Calculated properties

Within DFT-LDA, CrWB2 (space group Amm2, No. 38) is found to have a DOS within ~0.2 eV of E_F of 0.564 states/eV per atom and a mean Fermi velocity ⟨v_F⟩ of 4.212 10⁵ m/s.

Within MACE-MPA-0 (machine-learned potential), FeCoB (space group Ima2) (-1.5% biaxial strain in the (001) plane) is found to have a strain energy E_s of 6.222 meV atom⁻¹ and an average in-plane stress (tensile positive) of -7.761 GPa.

HfSiC2 (space group Pm) was studied in PET-MAD-S 1.6 (machine-learned potential), where its frequency of the lowest Γ-point optical mode (negative values denote imaginary frequencies) equals 53.05 1/cm.

delta-WN (space group P-6m2) (+1% biaxial strain in the (0001) plane) was studied in DFT (PBEsol), where its volume per atom equals 10.2 A^3/atom. Experiment gives unstrained WN (P-6m2) a volume of 10.23 Å³/atom (diffraction).

A two-dimensional crystal of Mo2Se2STe was studied in HSE06 hybrid DFT (remark: doubtful), where its E_vac − E_VBM equals 5.29 eV.

K2NaAlF6 (space group Fm-3m) (+2% biaxial strain in the (111) plane) was studied in r2SCAN meta-GGA, where its volume per atom equals 13.6 A^3/atom. Experimentally, unstrained K2NaAlF6 (Fm-3m) has a volume of 13.36 Å³/atom (diffraction).

calcium nitride fluoride (Ca2NF) (space group P-3m1, No. 164) was studied in SevenNet-0 (machine-learned potential) (remark: without LO-TO splitting), where its maximum zone-center phonon frequency (no LO-TO splitting) equals 475 1/cm.

Within r2SCAN+rVV10, WReTe4 (space group P-6m2, No. 187) (at 1.5 GPa) is found to have a volume per atom of 25.2 A^3/atom.

MoVSe4 (space group Cmmm, No. 65) was studied in r2SCAN+rVV10 (remark: doubtful: it includes the strain energy of another functional's geometry), where its formation energy from the elements equals -0.49 eV/atom.

In2GaFeTe6 (space group P-6m2) was studied in DFT (PBEsol), where its unit-cell parameter a equals 4.431 Å, its unit cell dimension c equals 17.39 Å, its density equals 6.295 g cm⁻³ and its nearest-neighbor distance averaged over all atoms equals 2.718 Å.

Within GFN1-xTB (tight binding), WMo2VS8 (space group Imm2, No. 44) (remark: doubtful: it relaxed to a cell whose proportions differ from the given one's by over 8%) is found to have a frequency of the lowest Γ-point optical mode (negative values denote imaginary frequencies) of 17.59 1/cm.

ordered Ga0.5Al0.5P (space group P3m1, No. 156) (-1.5% uniaxial strain along [11-20]) was studied in optB88-vdW, where its hole effective mass (harmonic mean over directions) equals 0.304 m_0.

Within PET-OMAD-S (machine-learned potential), In2PCl (space group R-3m, No. 166) (remark: without LO-TO splitting) is found to have a maximum zone-center phonon frequency (no LO-TO splitting) of 240 1/cm.

Mo3CB2 (space group Amm2, No. 38) (on the lattice of Ta3CB2) was studied in optB88-vdW, where its calculated energy gap equals 0.00 eV.

K3InCl6 (space group Fm-3m, No. 225) was studied in DFT (PBEsol), where its electron band mass equals 0.47 m_0.

Within HSE06@PBE, WO3 (space group P4/ncc) (at 8 GPa) is found to have a calculated lowest direct bandgap of 2.973 eV. Experimentally, WO3 (P21/c) at ambient pressure has a smallest direct gap of 3.5 eV (direct optical gap, photoelectrochemical).